Simulation summary

monoclinic SnSi3C2Ge2 (Cm), -2% uniaxial strain along [100]; DFT-PBE; a 11.77 Å; lattice constant b 3.631 Å; cell parameter along the c axis 6.392 Å; mass per unit volume 4.578 g/cm^3; mean nearest-neighbour distance 2.076 Å; d_min(Si–first shell) 1.877 Å
rhombohedral W2MoN3 (R3); DFT-PBEsol; a 5.022 Å; cell parameter along the c axis 19.02 Å; mass per unit volume 12.12 g/cm^3; mean nearest-neighbour distance 1.981 Å; d_min(W–first shell) 1.976 Å; longest W bond length in the first coordination shell 2.066 Å
rhombohedral InGaAl3As5 (R3m); DFT-PBE; a 4.116 Å; cell parameter along the c axis 50.48 Å; mass per unit volume 4.305 g/cm^3; mean nearest-neighbour distance 2.495 Å; d_min(Al–first shell) 2.482 Å; longest Al bond length in the first coordination shell 2.507 Å
rhombohedral TaNbC2 (R-3m); DFT-PBEsol; a 3.141 Å; cell parameter along the c axis 15.40 Å; mass per unit volume 11.28 g/cm^3; mean nearest-neighbour distance 2.218 Å
rhombohedral Ni3Fe (R-3m); DFT-PBEsol; a 2.461 Å; cell parameter along the c axis 24.18 Å; mass per unit volume 9.111 g/cm^3; mean nearest-neighbour distance 2.461 Å; minimum Ni–neighbor distance d_min 2.461 Å
NdPdCoGe2 (P4/nmm); DFT-PBE; a 4.141 Å; cell parameter along the c axis 10.53 Å
WMoN2 (P63/mmc), -0.75% uniaxial strain along [0001]; DFT-PBEsol; a 2.837 Å; cell parameter along the c axis 11.34 Å; mass per unit volume 12.93 g/cm^3; mean nearest-neighbour distance 2.156 Å; d_min(W–first shell) 2.188 Å; longest W bond length in the first coordination shell 2.188 Å
tetragonal PbSnO3 (I4/m); DFT-PBEsol; a 13.20 Å; cell parameter along the c axis 3.909 Å; mass per unit volume 7.298 g/cm^3; mean nearest-neighbour distance 2.041 Å; d_min(Sn–first shell) 1.962 Å; longest Sn bond length in the first coordination shell 2.181 Å; vs observed: PbSnO3 (phase not stated): density = 8.1 g/cm³
orthorhombic HfTiN2 (Pmmn); DFT-PBE; a 3.062 Å; lattice constant b 5.303 Å; cell parameter along the c axis 5.266 Å; mass per unit volume 9.878 g/cm^3; mean nearest-neighbour distance 2.184 Å; d_min(N–first shell) 2.170 Å
monoclinic Y4AsO4Cl (P2/m), +1% uniaxial strain along [010]; DFT (r2SCAN); a 6.586 Å; lattice constant b 3.878 Å; cell parameter along the c axis 6.767 Å; mass per unit volume 5.093 g/cm^3; mean nearest-neighbour distance 2.381 Å; d_min(Y–first shell) 2.231 Å
CuAl2-type FeSn2, spins alternating (001) planes; DFT-PBEsol; a 6.295 Å; cell parameter along the c axis 5.381 Å; mass per unit volume 9.134 g/cm^3; mean nearest-neighbour distance 2.700 Å; vs observed: FeSn2 (C16 type, I4/mcm): a = 6.53, c = 5.32 Å
Ag2CrFeO4 (C2); PBE+U; a 12.61 Å; lattice constant b 9.192 Å; cell parameter along the c axis 5.314 Å; β (conventional cell) 98.00 deg
orthorhombic Zn2Hg2S3Se (Pmm2), -1.6% uniaxial strain along [100]; DFT-PBE; a 4.012 Å; lattice constant b 8.101 Å; cell parameter along the c axis 5.924 Å; mass per unit volume 6.098 g/cm^3; mean nearest-neighbour distance 2.443 Å; d_min(Se–first shell) 2.467 Å
rhombohedral AuAlSbCl (R3m), at 1.5 GPa; DFT-PBE; a 4.050 Å; mass per unit volume 6.569 g/cm^3; mean nearest-neighbour distance 2.737 Å; mean bond length between the Al site and its 6 nearest neighbours 2.796 Å
orthorhombic ZnSnCTe (I212121), -2% biaxial strain in the (001) plane; DFT-PBE; a 5.268 Å; lattice constant b 5.383 Å; cell parameter along the c axis 12.35 Å; mass per unit volume 6.139 g/cm^3; mean nearest-neighbour distance 2.282 Å; d_min(Sn–first shell) 2.205 Å
SrCoCrF7 (C2); PBE+U; a 10.90 Å; lattice constant b 10.06 Å; cell parameter along the c axis 5.471 Å; β (conventional cell) 118.5 deg
tetragonal Pb5S4Se (I4/mmm), at 6 GPa; DFT (LDA); a 4.055 Å; cell parameter along the c axis 28.67 Å; mass per unit volume 8.756 g/cm^3; mean nearest-neighbour distance 2.846 Å; d_min(Pb–first shell) 2.831 Å; longest Pb bond length in the first coordination shell 2.933 Å
orthorhombic WMo3S8 (Imm2); PBE+D3(BJ); a 3.150 Å; lattice constant b 24.16 Å; cell parameter along the c axis 5.456 Å; mass per unit volume 5.824 g/cm^3; mean nearest-neighbour distance 2.400 Å; d_min(Mo–first shell) 2.399 Å
GdCuS2 (P21/c); PBE+U; a 6.433 Å; lattice constant b 7.082 Å; cell parameter along the c axis 6.811 Å; β (conventional cell) 97.40 deg; vs observed: a = 6.439, b = 7.04, c = 6.739 Å (X-ray diffraction, on the paper's own axes)
monoclinic MgSiO3 (C2/m), -1% biaxial strain in the (001) plane; DFT-PBEsol; a 10.58 Å; lattice constant b 2.773 Å; cell parameter along the c axis 6.361 Å; mass per unit volume 3.684 g/cm^3; mean nearest-neighbour distance 1.772 Å; d_min(Si–first shell) 1.620 Å; vs observed: unstrained MgSiO3 (enstatite, Pbca): density = 3.19 g/cm³ (initial density before shock)
hexagonal ZrWN2 (P-6m2); DFT-PBE; a 2.970 Å; cell parameter along the c axis 5.783 Å; mass per unit volume 11.39 g/cm^3; mean nearest-neighbour distance 2.194 Å; d_min(W–first shell) 2.142 Å; longest W bond length in the first coordination shell 2.142 Å
monoclinic Nb3V3S8 (Pm); DFT-PBEsol; a 9.260 Å; lattice constant b 3.275 Å; cell parameter along the c axis 9.279 Å; mass per unit volume 4.681 g/cm^3; mean nearest-neighbour distance 2.379 Å; β (conventional cell) 119.8 deg
tetragonal CeFeSi (P4/nmm); DFT-PBEsol; a 3.993 Å; cell parameter along the c axis 6.568 Å; mass per unit volume 7.106 g/cm^3; mean nearest-neighbour distance 2.500 Å; vs observed: a = 4.062, c = 6.752 Å (tetragonal, X-ray diffraction)
SrCaNi2O4 (Pmmm); PBE+U; a 3.307 Å; lattice constant b 4.071 Å; cell parameter along the c axis 7.783 Å
trigonal WMoSe3Te (P3m1), -2.4% biaxial strain in the (0001) plane; r2SCAN+D3(BJ); a 3.276 Å; cell parameter along the c axis 26.92 Å; mass per unit volume 8.550 g/cm^3; mean nearest-neighbour distance 2.549 Å; d_min(Mo–first shell) 2.512 Å; longest Mo bond length in the first coordination shell 2.689 Å
A15 V3Si (Pm-3n), at 8 GPa; DFT (r2SCAN); a 4.626 Å; mass per unit volume 6.069 g/cm^3; mean nearest-neighbour distance 2.381 Å; d_min(V–first shell) 2.313 Å; longest V bond length in the first coordination shell 2.833 Å; relative volume change -3.569 %; vs observed: V3Si (A15, Pm-3n) at ambient pressure: density = 5.7 g/cm³; V3Si (Pm-3n) at ambient pressure: a = 4.712 Å
hexagonal ScPbPBr2 (P-6m2); r2SCAN+rVV10; a 4.256 Å; cell parameter along the c axis 11.62 Å; mass per unit volume 4.035 g/cm^3; mean nearest-neighbour distance 2.828 Å; d_min(P–first shell) 2.457 Å; longest P bond length in the first coordination shell 2.457 Å
tetragonal In4NPAs2 (P-42m), at 1 GPa; DFT-PBEsol; a 5.717 Å; cell parameter along the c axis 5.740 Å; mass per unit volume 5.789 g/cm^3; mean nearest-neighbour distance 2.359 Å; d_min(P–first shell) 2.537 Å; longest P bond length in the first coordination shell 2.537 Å
In2GaAlSbAs3 (Cm), -3% uniaxial strain along [100]; DFT-PBEsol; a 13.66 Å; lattice constant b 4.255 Å; cell parameter along the c axis 7.395 Å; mass per unit volume 5.268 g/cm^3; mean nearest-neighbour distance 2.531 Å; d_min(Al–first shell) 2.433 Å
Na2PtO2 (Immm), +1% uniaxial strain along [001]; DFT-PBE; a 3.168 Å; lattice constant b 4.632 Å; cell parameter along the c axis 9.679 Å; mass per unit volume 6.385 g/cm^3; mean nearest-neighbour distance 2.180 Å; d_min(O–first shell) 2.070 Å; vs observed: Na2PtO2 (Immm): a = 3.119, b = 4.585, c = 9.588 Å (diffraction, on the paper's own axes)
rhombohedral In2Al2AsSb3 (R3m); DFT (LDA); a 4.367 Å; cell parameter along the c axis 42.89 Å; mass per unit volume 5.090 g/cm^3; mean nearest-neighbour distance 2.630 Å
CoPt2Ni (Cm), -1.5% uniaxial strain along [100]; DFT-PBEsol; a 8.660 Å; lattice constant b 2.673 Å; cell parameter along the c axis 4.532 Å; mass per unit volume 16.36 g/cm^3; mean nearest-neighbour distance 2.564 Å; d_min(Co–first shell) 2.565 Å